Calculated properties

At the r2SCAN meta-GGA level, Ta₄NiAl (P4/mcc, #124) shows a B_0 of 204 GPa.
Experiment gives Mg2V2O7 (P-1) a volume of 12.13 Å³/atom (diffraction). At the r2SCAN meta-GGA level, Mg2V2O7 (P-1) shows an atomic volume of 12.1 Å^3/atom.
According to r2SCAN meta-GGA, Sr₄FeRh₂O₉ (P321, #150) has a shear modulus of 58 GPa and a Young's modulus (Y) of 150 GPa.
At the r2SCAN+rVV10 level, K₃TeCl (Pnma, #62) shows an E_f of -1.60 eV/atom.
According to PBEsol, at the ground state's structure, BaLaGaO₄ (P2₁2₁2₁, #19) has an estimated energy of the trivalent cerium 5d state below the bottom of the conduction band of 0.15 eV.
At the r2SCAN meta-GGA level, the (0001) surface of Zr5RuSb3 (P63/mcm) shows a work function of 3.38 eV.
According to r2SCAN+rVV10, CsZnScS₃ (Cmcm, #63) has a static relative permittivity ε_r screening a point charge of 11.7.
According to HSE06+D3, In₂BiAs (I4̄2d, #122) has an E_f of -0.10 eV/atom.
According to r2SCAN meta-GGA, YIrO₄ (P2/c, #13) has an atomic volume of 12.4 Å^3/atom.
At the r2SCAN meta-GGA level, Zr₄Tl₂S (C2/m, #12) shows a density of 8.72 g/cc, a formation energy with respect to competing phases of 90 meV per atom, a cohesive energy of 4.89 eV/atom and a DOS at E_F of 0.53 per eV per atom.
According to r2SCAN meta-GGA, ZrNiGe (Pnma, #62) has an atomic volume of 15.5 Å^3/atom.
At the DFT (PBEsol) level, the HfPtZn(102) surface (Pnma, #62) shows a surface energy of 1.75 J/m^2.
According to r2SCAN meta-GGA, the V_N× defect in CaThN₂ (R3̄m, #166) has a change in total cell magnetization due to one vacancy of 0.00 μ_B.
At the r2SCAN+U level, Sr15CaCo8Nb8O48 (Cm) shows a density of 5.92 g/cc and a formation energy with respect to competing phases of 6 meV per atom.
According to r2SCAN meta-GGA, alpha-BaZn₂As₂ has a B_0 of 59 GPa.
According to HSE06 hybrid DFT, K₂Pd₃Se₄ (Fddd, #70) has a theoretical smallest valence-to-conduction band separation at the same k-point of 1.67 eV and a theoretical band gap with SOC of 1.51 eV.
According to HSE06 hybrid DFT, C4N6 (Cmce) has a theoretical energy gap of 3.10 eV.
When CsTaWO6 (alloy, Fd-3m) is measured, the band gap is 3.5 eV (diffuse reflectance). At the HSE06 hybrid DFT level, CsTaWO₆ (Imma, #74) shows a theoretical energy gap of 4.22 eV.
At the evGW0 from r2SCAN level, MgP2 (Pna21) shows a minimum direct band gap (evGW0) of 2.67 eV.
According to r2SCAN meta-GGA, Y₄Ag (I4/m, #87) has an E_f of -0.09 eV/atom.
At the r2SCAN meta-GGA level, Sc₃GaN₂ (P6₃/mmc, #194) shows a B_0 of 138 GPa.
At the DFT (PBEsol) level, the Zr₅RuSb₂(210) surface (I4/mcm, #140) shows a surface energy of 1.53 J/m^2.
At the the study of a defect (r2SCAN, against HSE06's band edges) level, the Beᵢ defect in orthorhombic ZnGeN₂ (Pna2₁, #33) shows a defect formation energy at mid-gap under the most favorable growth conditions of 2.78 eV and a ΔE_f of the interstitial (E_F at mid-gap, μ of the pure element) of 1.07 eV.
According to RPBE, the (120) surface of Pd13Sn2 (P-1) has a work function of 4.82 eV.